Computed values

At the MACE-MPA-0 (machine-learned potential) level, tetragonal CrVAl (I4mm, tetragonal) shows a volume per atom of 13.5 Å^3/atom.
According to MACE-MPA-0 (machine-learned potential), V (Im-3m) (+0.75% uniaxial strain along [111]) has a volume per atom of 13.2 Å^3/atom. In the lab, unstrained V (Im-3m) shows a volume of 13.86 Å³/atom (diffraction).
According to r2SCAN, Ba6AlSbP (P-6) has a volume per atom of 40.3 Å^3/atom.
At the MS1 level, monoclinic Mg3CdHf4Pd6 (Pm, monoclinic) shows a calculated band-gap energy of 0.00 eV.
According to HSEsol, Mg3Zn3S5Se (P1) has a calculated min. direct gap of 3.605 eV.
According to HSE06, orthorhombic Ba2SnOS3 (Immm, orthorhombic) has a calculated band-gap energy of 1.63 eV.
According to RPA@r2SCAN, trigonal Rh3Zn2As (P-3m1, trigonal) has an enthalpy of formation of -0.46 eV atom⁻¹.
According to PBEsol, monoclinic CrTiN2 (Pm, monoclinic) (same cell size and shape as CrWN2) has a magnetic moment of 0.00 μ_B/atom.
At the r2SCAN+D3(BJ) level, cubic Kr (Fm-3m, cubic) shows a volume per atom of 44.7 Å^3/atom.
At the PBEsol level, Li2CdGeS3Se (Cm) (remark: doubtful: two programs disagree under PBEsol) shows a directionally averaged hole effective mass (harmonic mean) of 1.202 m_0.
At the HSE06 level, Au2Pb5 (R-3m) (at 1.5 GPa) shows a density of states within about 0.2 eV of the Fermi energy of 0.411 states/eV per atom.
According to rev-vdW-DF2, triclinic C8H6N2O2Se4 (P-1, triclinic) (biaxially strained by +1.6% in the (100) plane, cell otherwise fixed) has a calculated min. direct gap of 0.767 eV.